DFT results

Mg3Lu (Pm-3m)
functional: PBE
bulk modulus: 41 GPa

ZnCd2CaO4 (Pm)
functional: SevenNet-0 (machine-learned potential)
bulk modulus: 88 GPa

In2AlP3 (P3m1)
functional: GFN1-xTB (tight binding)
bulk modulus: 68 GPa

HfGeZr2Se8 (P-42m)
functional: SevenNet-l3i5 (machine-learned potential)
bulk modulus: 80 GPa

NaGaSe2 (I4/mcm)
functional: PET-OMat-S (machine-learned potential)
bulk modulus: 26 GPa

Zr2Mg4SiGeN8 (P1)
functional: SevenNet-l3i5 (machine-learned potential)
bulk modulus: 139 GPa

Sn4Ge2Se3Te3 (P3m1)
functional: PET-OMat-S (machine-learned potential)
bulk modulus: 30 GPa

C5Si7 (Cm)
functional: GFN1-xTB (tight binding)
bulk modulus: 119 GPa

NbSiC2 (P3m1), ordering with P3m1 symmetry, 38% of pairs unlike
functional: PET-OMAD-S (machine-learned potential)
bulk modulus: 194 GPa

TaAlSr2O6 (P4/mmm), in the unit cell of Ba2AlTaO6
functional: MACE-MPA-0 (machine-learned potential)
bulk modulus: 117 GPa

WO3 (Pm-3m)
functional: TPSS
bulk modulus: 243 GPa
measured: WO3 (P21/c): bulk modulus = 27 GPa

Zn2Be2S3Se (P3m1)
functional: PET-OMat-S (machine-learned potential)
bulk modulus: 73 GPa

body-centered tetragonal In
functional: PET-OMAD-S (machine-learned potential)
remark: doubtful
bulk modulus: 42 GPa
measured: bulk modulus = 39.1 GPa (piston-cylinder compression)

orthorhombic PtSi (Pnma)
functional: PBEsol
bulk modulus: 197 GPa

MnPtFe6 (P4/mmm)
functional: PET-OMat-S (machine-learned potential)
bulk modulus: 156 GPa

Ga4Te2SeS (Cm)
functional: PBE+D3(BJ)
bulk modulus: 29 GPa

Cs2PdC2 (P-3m1)
functional: PBE
bulk modulus: 28 GPa

SbAlPAs (Pmm2)
functional: PET-OMat-S (machine-learned potential)
bulk modulus: 46 GPa

Fe4C (Pm-3m)
functional: LDA
remark: doubtful
bulk modulus: 285 GPa

rock-salt ScP
functional: PBE
bulk modulus: 98 GPa

V4TiZrSi12 (P2)
functional: MACE-MPA-0 (machine-learned potential)
bulk modulus: 180 GPa

Rh
functional: PBEsol
bulk modulus: 291 GPa
measured: bulk modulus = 264 GPa (fcc, ultrasound)

Sb2Os2O7 (Fd-3m)
functional: SevenNet-0 (machine-learned potential)
bulk modulus: 215 GPa

CoAl2 (Cmmm)
functional: PBE
bulk modulus: 148 GPa